compound, space group, system, observed, functional, remark, average volume per atom [A^3/atom]
Nb5Pt, C2/m, -, -, DFT-r2SCAN, -, 17.5
Fe2PtMn3Ni2, R3m, -, -, DFT-PBEsol, doubtful, 11.2
AsNi6Ti, P4/mmm, -, -, MACE-MPA-0 (machine-learned potential), -, 11.7
Y3PdNiCuSi3, P-6, -, -, TM, -, 17.3
Sr2Zn4GeSi3, P-4m2, -1% biaxial strain in the (001) plane, -, DFT-r2SCAN, -, 19.1
CsLiIrCl6, P312, -, -, MACE-MPA-0 (machine-learned potential), -, 32.5
Ga2SbAs, Pmn21, -, -, DFT-PBEsol, -, 25.2
Sc6SnGeTe4, C2/m, -, -, DFT-r2SCAN, -, 24.9
MgTaRu2, Fm-3m, -, -, DFT-PBEsol, -, 14.9
InPbPt10, Pmmm, -, -, DFT-HSE06, -, 16.1
Fe6GaGe, P-6m2, -, -, DFT-r2SCAN, -, 12.2
ordered Cd0.75Zn0.25S, R-3m, under 4 GPa pressure, -, DFT-r2SCAN, -, 18.5
Cs2F4Sr, I4/mmm, -, -, DFT-r2SCAN, -, 24.0
BGa5InN7, R3m, -, -, DFT-r2SCAN, -, 11.2
ordered Sc4Pt2CuZn0.5Cd0.5, P2/m, (001) plane strained biaxially by -2.4%, -, SevenNet-l3i5 (machine-learned potential), -, 17.9
ordered Cd0.2Hg0.6Mg0.2Se, Imm2, -, -, r2SCAN+D4, -, 28.5
F6MgMn, R-3, under 10 GPa pressure, -, DFT-r2SCAN, -, 9.8
HfS3, P21/m, -3% uniaxial strain along [100], -, HSE06+D3, -, 20.1
MgSc5SnZr, Amm2, -, -, DFT-PBEsol, -, 22.3
AlMoNb2, Fm-3m, -, -, rMS-RPBEl, -, 16.8
Cu3Au-type HfPt3, -, -, HfPt3 (P63/mmc): volume 15.83 Å³/atom (diffraction), vdW-DF-cx, -, 16.0
Nb3Ni4Ru5, Pmmm, (100) plane strained biaxially by -2%, -, HISS, -, 12.8
Cu3In3Pd2, P-62m, -, -, MACE-MPA-0 (machine-learned potential), doubtful: it relaxed to a cell whose proportions differ from the given one's by over 8%, 17.4
Bi2CoFeO8, Cmmm, under 3 GPa pressure, -, DFT-r2SCAN, -, 11.5